First-principles data

Compound & Space group & Case & Method & Remark & Atomic volume [A^3/atom] & expt. \\
\hline
ScSe (scandium monoselenide) & F4̄3m & - & PBE+D3(BJ) & - & 26.7 & ScSe (Fm-3m): volume 20.09 Å³/atom (diffraction) \\
Fe₂LuO₄ & C2/m & under biaxial strain of +2% in the (001) plane & DFT (PBE) & - & 12.4 & unstrained Fe2LuO4 (R-3m): volume 12.34 Å³/atom (diffraction) \\
ordered In₀.₇₅Ga₀.₂₅Sb & Pmm2 & - & RPBE & - & 35.7 & - \\
Sn3Ge5 & Pmm2 & - & DFT (PBEsol) & - & 27.1 & - \\
Ti2SiGe & Pmmm & at 15 GPa & PET-MAD-S 1.6 (machine-learned potential) & - & 13.7 & - \\
PbSi₄C₄Sn & P3m1 & - & PET-OMat-S (machine-learned potential) & - & 15.1 & - \\
InBP₂ & R3m & at a pressure of 6 GPa & DFT (PBEsol) & - & 16.6 & - \\
Ti₂CN & R3̄m & -1.6% [0001] uniaxial strain & DFT (PBEsol) & - & 9.5 & - \\
MgAg2 & Immm & - & DFT (PBEsol) & - & 17.2 & - \\
ordered Hf₀.₅Zr₀.₅O₂ & Pc & +1% [001] uniaxial strain & DFT (PBE) & - & 11.5 & - \\
ZrHf₂SiO₈ & Cmm2 & - & DFT (PBE) & - & 11.5 & - \\
GePbCSn & P3m1 & - & DFT (r2SCAN) & - & 23.5 & - \\
FeNi & Pm3̄m & - & DFT (PBEsol) & - & 11.0 & FeNi (P4/mmm): volume 11.49 Å³/atom (diffraction) \\
V₃MoSe₈ & C2/m & - & DFT (PBEsol) & - & 18.4 & - \\
In₃PdNi₂ & Cmmm & - & rSCAN & - & 18.2 & - \\
Mn₂ThSi₂ & I4/mmm & - & PET-OMat-S (machine-learned potential) & not the ground state & 16.6 & volume 16.70 Å³/atom (diffraction) \\